Calculated properties

1. CuV (No. 123), on the lattice of VPt: HSE06 theoretical band gap 0.00 eV
2. MnS₂ (No. 166), on the lattice of TiS2: HSE06 theoretical band gap 0.57 eV [experiment: unstrained MnS2 (Pa-3): band gap = 2.0 eV (approximate value quoted from Zhou et al.)]
3. NaCaCoH6 (F-43m): PBEsol theoretical band gap 1.85 eV
4. Pt₉Ca₂Sr (No. 166): PBEsol theoretical band gap 0.00 eV
5. tetragonal VLaO₄: optB88-vdW theoretical band gap 3.03 eV [experiment: VLaO4 (monoclinic monazite, P21/c): band gap = 3.5 eV (powder)]
6. MgSiO₃ post-perovskite (No. 63), +2.4% uniaxial strain along [100], other dimensions held: HSE06 theoretical band gap 6.68 eV [experiment: unstrained MgSiO3 (enstatite, Pbca): band gap = 8.8 eV (300 K, normal-incidence specular reflectance)]
7. chalcopyrite GaCuSe₂ (No. 122): PBEsol (remark: doubtful: the gap is so narrow that the bands may be crossed or inverted) theoretical band gap 0.10 eV [experiment: band gap = 1.68 eV (chalcopyrite, 300 K)]
8. ordered GaP₀.₆As₀.₄ (No. 5), +3.38% shear strain between [010] and [001]: MN15-L theoretical band gap 1.48 eV [experiment: unstrained GaP0.6As0.4 (alloy, F-43m): band gap = 2.1 eV (300 K)]
9. Sb₂CuCS₂ (No. 156): HSE06 theoretical band gap 0.00 eV
10. GaB₄AsSb₄ (No. 8), -1.2% biaxial strain in the (001) plane: mBEEF theoretical band gap 0.21 eV
11. Mo₃ZrS₈ (No. 44), +1% biaxial strain in the (010) plane: r²SCAN+D3(BJ) theoretical band gap 0.00 eV
12. HfAg₃NaS₄ (No. 44): HSE06 theoretical band gap 2.35 eV
13. Co₃NiGe₃Si (No. 146): MGGAC theoretical band gap 0.00 eV
14. Ni₅HfAs (No. 123): HSE06 theoretical band gap 0.00 eV
15. Ti8AgPdZn2 (I4/mmm), -1% uniaxial strain along [001]: r2SCAN theoretical band gap 0.00 eV
16. C₂H₆S₂ (No. 19): HSE06+D3(BJ) theoretical band gap 5.29 eV